According to r²SCAN, LaCdPb [No. 186] has a bulk modulus of 52 GPa.
According to SCAN+rVV10, Ba$_{2}$CuO$_{3}$ [No. 71] (+1.2% uniaxial strain along [010]) has a density of states within about 0.2 eV of the Fermi level of 0.115 states/eV per atom.
According to HSEsol, Mo$_{5}$Ge$_{3}$ [No. 140] (-0.75% uniaxial strain along [110]) has a density of states within about 0.4 eV of the Fermi level of 0.498 states/eV per atom.
According to LDA, Al$_{2}$SeS [No. 187] has a bulk modulus of 34 GPa.
At the r²SCAN level, Cu2AuGaSe4 [I-42m] (-2% biaxial strain in the (100) plane) (remark: doubtful: the average over energy may be far from the value at the Fermi level itself, and can even change the other way) shows a density of states within about 0.2 eV of the Fermi level of 0.587 states/eV per atom.
At the HSE12s level, Cs$_{2}$ScCl$_{5}$ [No. 123] shows a calculated smallest direct gap of 5.440 eV.
According to rVV10, Mg$_{2}$Cu [No. 225] has a volume of 20.6 Å³/atom. In experiments on Mg2Cu (Fddd), the volume is 18.22 Å³/atom (diffraction).
According to HSE06, AlAsS4 [I-4] has a calculated smallest direct gap of 3.098 eV, a shear modulus (Hill average) of 14.35 GPa, a Young's modulus (Hill average) of 35.04 GPa, an elastic constant C11 of 39.43 GPa, an elastic constant C12 of 0.34 GPa and an elastic constant C13 of 20.06 GPa.
At the BEEF-vdW level, NbPdNO [No. 129] shows a volume of 11.2 Å³/atom.
According to PET-OMat-S (machine-learned potential), LaAu$_{2}$Si$_{2}$ [No. 129] has a shear modulus (Hill average) of 39.82 GPa, a Young's modulus (Hill average) of 105.9 GPa, an elastic constant C11 of 145.2 GPa, an elastic constant C12 of 71.78 GPa, an elastic constant C13 of 89.27 GPa and an elastic constant C33 of 147.9 GPa.
At the rVV10 level, Co$_{3}$Ru$_{4}$Cu$_{5}$ [No. 156] shows a density of states within about 0.4 eV of the Fermi level of 0.876 states/eV per atom, a spin polarisation near the Fermi level of -25.52 % and a largest spin moment on one atom of 1.653 μB.
According to DD-r2SCANH, C20H8S2 [P21/c] has a calculated smallest direct gap of 3.087 eV.
According to WC, NaLiAgF$_{6}$ [No. 163] (remark: doubtful: it includes the strain energy of another functional's geometry) has a formation energy of -1.74 eV/atom.
At the PET-OMAD-S (machine-learned potential) level, Bi$_{2}$YS$_{4}$Cl [No. 12] shows a shear modulus (Hill average) of 28.49 GPa, a Young's modulus (Hill average) of 72.34 GPa, a Poisson's ratio (Hill average) of 0.269, a longitudinal speed of sound in a polycrystal of 3.905 km/s, a transverse speed of sound in a polycrystal of 2.194 km/s and an elastic Debye temperature of 253.7 K.
According to PBEsol, full-Heusler Co$_{2}$MnGa has an elastic constant C12 of 194.1 GPa, an elastic constant C44 of 159.8 GPa, a largest spin moment on one atom of 2.574 μB, a Poisson's ratio (Hill average) of 0.314, a longitudinal speed of sound in a polycrystal of 6.255 km/s and a transverse speed of sound in a polycrystal of 3.257 km/s. Measurements on it find an ordered moment of 3 μB (L21, for Mn).
At the PBEsol level, Ru3OsTe4Se4 [C2/m] (+0.75% uniaxial strain along [100]) shows a volume of 20.6 Å³/atom.
According to r²SCAN, Mg2ScHg [I4/mmm] has a density of 5.697 g/cm³, a mean distance to the nearest neighbour of 2.994 Å, a lattice constant a of 5.059 Å, a lattice constant c of 13.40 Å and a mean distance from the Hg site to its 8 nearest neighbours of 2.984 Å.
At the HLE17 level, AlCo$_{3}$ [No. 221] (+3% biaxial strain in the (001) plane) shows a net magnetic moment of 1.04 μB/atom.
At the optB88-vdW level, SrVF6 [R-3m] (spins alternating (0001) planes) shows a net magnetic moment of 0.00 μB/atom.
According to LDA, ZrB$_{12}$ [No. 225] (+2.4% biaxial strain in the (111) plane) has a density of states within about 0.4 eV of the Fermi level of 0.106 states/eV per atom.
At the HSE06 level, orthorhombic WO$_{3}$ [No. 60] (+3.6% uniaxial strain along [001], other dimensions held) shows a calculated band gap of 2.85 eV. Experiment gives unstrained WO3 (phase not stated) a band gap of 2.7 eV (indirect, approximate).
According to HSE06, RbKOsO$_{2}$F$_{4}$ [No. 8] has a calculated smallest direct gap of 3.227 eV.
At the PBEsol+D3(BJ) level, Li$_{3}$In$_{2}$ [No. 166] shows a calculated band gap of 0.00 eV.
At the HSE06 level, La$_{6}$FeBi$_{2}$ [No. 189] shows a calculated band gap of 0.00 eV.
According to PET-MAD-S 1.6 (machine-learned potential), Hf$_{6}$SnBi$_{2}$ [No. 189] (P-62m order with 42% unlike pairs) has a volume of 22.8 Å³/atom.
At the PET-OMat-S (machine-learned potential) level, Co$_{5}$Ga$_{3}$ [No. 65] shows a shear modulus (Hill average) of 61.75 GPa, a Young's modulus (Hill average) of 165.5 GPa, a Poisson's ratio (Hill average) of 0.340, a longitudinal speed of sound in a polycrystal of 5.349 km/s, a transverse speed of sound in a polycrystal of 2.634 km/s and an elastic Debye temperature of 387.3 K.
At the rev-vdW-DF2 level, ZnSn$_{2}$O$_{3}$ [No. 99] shows a formation energy of -1.33 eV/atom.
According to r²SCAN, HfPdCoGa [No. 216] has a formation energy of -0.57 eV/atom.
At the PBEsol level, BaOsF6 [R-3m] shows a volume of 14.6 Å³/atom.
At the HISS+SOC level, RbZn$_{2}$I$_{5}$ [No. 5] shows a mean electron effective mass of 0.35 m_e.
At the MACE-MPA-0 (machine-learned potential) level, Pt$_{2}$AgIn$_{4}$ [No. 166] shows a bulk modulus of 65 GPa.
At the PBEsol level, In$_{6}$WO$_{12}$ [No. 148] (+0.75% biaxial strain in the (11-20) plane) shows a calculated band gap of 1.93 eV.